DFT results

ordered Zr0.5Ti0.5O2 in Pmmm, No. 47
functional: r2SCAN meta-GGA
volume: 11.7 Å³/atom

Fe3NiSi in P213, +2.4% biaxial strain in the (001) plane
functional: DFT (PBEsol)
density of states within about 0.4 eV of the Fermi energy: 0.928 states/eV per atom
spin polarization ratio near the Fermi energy: -29.71 %
largest single-site spin moment (m_max): 2.212 μB
strain energy per atom: 12.11 meV atom⁻¹
avg. in-plane stress (+ = tension): 7.201 GPa

In2Ag3Ni3 in Pm, No. 6
functional: DFT (PBE)
volume: 16.0 Å³/atom

VBiTe4 in P-6m2, No. 187
functional: PBE+D3(BJ)
ΔEf: -0.07 eV per atom

TaNbO5 in Cm
functional: DFT-LDA
calculated direct gap Eg,dir: 2.700 eV

BaSnF4 (barium tin tetrafluoride) in P4/nmm, No. 129, [110] axis strained uniaxially by +2%
functional: PBE+D3(BJ)
average Poisson strain: -0.819 %

rock salt zirconium mononitride in Fm-3m, No. 225, -3% (001) biaxial strain
functional: MACE-MPA-0 (machine-learned potential)
volume: 11.7 Å³/atom
experimental value: unstrained ZrN (Fm-3m): volume 11.99 Å³/atom (diffraction)

AlGaO3 in R3c, +3.6% biaxial strain in the (0001) plane
functional: WC
electron band mass: 0.30 m₀

marcasite iron disulphide in Pnnm, No. 58, ε_biax = +3% in the (001) plane, all other strains zero
functional: r2SCAN meta-GGA
electron band mass: 1.60 m₀

ordered Hf0.5Zr0.5GeO4 in I-4, No. 82, +0.75% (100) biaxial strain
functional: DFT (PBEsol)
lattice parameter c: 10.59 Å
theoretical density: 7.199 g/cm^3
average nearest-neighbor distance ⟨dNN⟩: 1.841 Å
minimum first-shell distance around O: 1.782 Å
d_max from O to its first coordination shell: 1.785 Å
ε⊥ (normal to the (100) plane): -0.587 %

Mo2WTaS8 in Pmm2, No. 25, [001] axis strained uniaxially by +1.6%
functional: PBE+D3(BJ)
volume: 17.8 Å³/atom

BaSrSnTiO6 in Pmm2
functional: SevenNet-l3i5 (machine-learned potential)
volume: 13.6 Å³/atom

AlAuH4 in Cmmm, No. 65
functional: PBE+D3(BJ)
volume: 10.2 Å³/atom

ordered Cd0.25Zn0.75O in P3m1, No. 156, in the MgZn3O4 lattice
functional: DFT (PBEsol)
remark: without LO-TO splitting
highest Γ-point phonon frequency: 619 cm⁻¹

Au3PtCo2Fe2 in P4mm, No. 99
functional: DFT (PBE)
ΔEf: 0.03 eV per atom

ordered Hf0.5Zr0.5 in P-6m2, No. 187
functional: MACE-MPA-0 (machine-learned potential)
ΔEf: 0.00 eV per atom

H2ZnSO5 in P-1, -3.6% biaxial strain in the (100) plane
functional: PBEsol+D3(BJ)
strain energy per atom: 12.55 meV atom⁻¹
avg. in-plane stress (+ = tension): -5.941 GPa

PbScY in I4/mmm, No. 139, -0.75% (001) biaxial strain
functional: r2SCAN meta-GGA
calculated energy band gap: 0.00 eV

MoB4 (molybdenum tetraboride) in Pnnm, No. 58, in the CrB4 lattice
functional: r2SCAN meta-GGA
average nearest-neighbor distance ⟨dNN⟩: 1.755 Å
mean distance d_avg of the 12 nearest atoms from the Mo site: 2.180 Å

ordered In0.5Al0.25Ga0.25N in P3m1, No. 156, [11-20] axis strained uniaxially by +1.6%
functional: SevenNet-l3i5 (machine-learned potential)
volume: 13.7 Å³/atom

SnPbS2 in Cm, No. 8
functional: rev-vdW-DF2
total-energy difference E − E_C2/m: -0.09 meV atom⁻¹

ordered Tl2Ge0.5Sn0.5F6 in P-3m1, No. 164
functional: DFT-LDA
volume: 15.0 Å³/atom

layered alpha-lithium metaaluminate, -2.4% (0001) biaxial strain
functional: DFT (PBEsol)
remark: doubtful
refractive index difference ne − no: -0.034

PbCdSSe in R3m, No. 160, +2% (10-10) biaxial strain
functional: DFT (PBEsol)
lattice parameter c: 20.31 Å
theoretical density: 7.345 g/cm^3
average nearest-neighbor distance ⟨dNN⟩: 2.793 Å
minimum first-shell distance around S: 2.694 Å
d_max from S to its first coordination shell: 2.998 Å
ε⊥ (normal to the (10-10) plane): -1.992 %